Calculated properties

Rb5Sc3Mo2Se10 (space group C2/m)
functional: r2SCAN+rVV10
density: 4.83 g/cm³
energy above competing phases: 54 meV/atom
cohesive energy: 4.24 eV/atom

PdTiF6 (space group R-3)
functional: DFT-HSE06
calculated least direct gap: 4.11 eV

beta-LuBO₃
functional: DFT-r2SCAN
calculated least direct gap: 6.11 eV

Cs₂PtP₂ (space group C2/m)
functional: DFT-HSE06
calculated band gap: 1.67 eV

ZnS₂O₇ (space group C2)
functional: DFT-PBE
net moment: 0.00 μB per atom

Ba3TiS5 (space group I4/mcm)
functional: DFT-PBE
volume: 28.1 Å³ per atom
experiment: volume = 27.40 Å³/atom (diffraction)

CaNi₂Si₃ (space group P4mm)
functional: DFT-r2SCAN
density: 4.51 g/cm³
cohesive energy: 4.78 eV/atom
states at Fermi level: 0.37 per eV per atom

V₃GaB₅ (space group P-6m2)
functional: DFT-PBE
net moment: 0.00 μB per atom

Ta11W3Pt2Se2 (space group P4mm), compare: mixture
functional: LDA against the same mixture
energy in LDA above the mixture of its competing phases: 45 meV per atom

RbFe2Br2F5 (space group I4/mmm)
functional: r2SCAN+rVV10
density: 4.14 g/cm³
cohesive energy: 4.02 eV/atom

FeSBr (space group Pmn2₁)
functional: r2SCAN+rVV10
largest atomic moment: 3.46 μB
magnetisation: 0.00 T
lead of parallel spins over the best other order: -383 meV per magnetic atom

Rh₃Zn (space group Pm-3m)
functional: DFT-r2SCAN
volume: 13.6 Å³ per atom

YNi₂Si₂ (space group I4/mmm)
functional: DFT-PBE
shear modulus: 71 GPa
Young's modulus: 182 GPa

LiTaWO₆ (space group Ima2)
functional: DFT-r2SCAN
density: 5.52 g/cm³
energy above competing phases: 78 meV/atom
cohesive energy: 6.43 eV/atom

TaOCl₂ (space group Pmmn)
functional: r2SCAN+rVV10
density: 5.59 g/cm³
energy above competing phases: -10 meV/atom
cohesive energy: 5.61 eV/atom

Zr₆SiI₁₂ (space group R-3)
functional: DFT-HSE06
calculated band gap: 0.34 eV

C15 ZrV₂
functional: DFT-r2SCAN
net moment: 0.00 μB per atom

Zn₅(ClO₄)(NO₃)₉ (space group P1)
functional: r2SCAN+rVV10
density: 3.19 g/cm³
energy above competing phases: 44 meV/atom
cohesive energy: 3.64 eV/atom

CaPtF6 (space group R-3m)
functional: DFT-HSE06
energy of formation: -2.40 eV per atom

MgIrIn₂ (space group P4₂/mnm)
functional: DFT-HSE06
calculated band gap: 0.00 eV

Ta₃Os₃SiB₂ (space group P-62m)
functional: DFT-r2SCAN
density: 16.12 g/cm³
energy above competing phases: 137 meV/atom
cohesive energy: 7.74 eV/atom
states at Fermi level: 0.26 per eV per atom

Ba₂ZrSnO₆ (space group P4/mmm)
functional: DFT-r2SCAN
net moment: 0.00 μB per atom

CdP₂ (space group I4₁22)
functional: r2SCAN+rVV10
net moment: 0.00 μB per atom

CrVO4-type GaPO₄
functional: DFT-r2SCAN
bulk modulus: 123 GPa

EuPb (space group P4/mmm)
functional: r2SCAN+rVV10
net moment: 0.00 μB per atom

RhSb₃ (space group Im-3)
functional: r2SCAN+rVV10
volume: 24.9 Å³ per atom
experiment: volume = 24.59 Å³/atom (diffraction)

Y₂BiAs (space group I4₁/amd)
functional: DFT-r2SCAN
net moment: 0.00 μB per atom

TiVAl5Si (space group P4/mmm)
functional: DFT-r2SCAN
shear modulus: 99 GPa
Young's modulus: 236 GPa

UZrO₅ (space group C2/c)
functional: r2SCAN+rVV10
volume: 14.4 Å³ per atom

Be₃Mn₃S₂O₁₂ (space group Ia-3d)
functional: r2SCAN+U
shear modulus: 118 GPa
Young's modulus: 293 GPa

FeNbV2O8 (space group Immm)
functional: r2SCAN+U
density: 5.00 g/cm³
energy above competing phases: 37 meV/atom

SrPbP₂S₆ (space group P2₁)
functional: DFT-HSE06
calculated least direct gap: 3.57 eV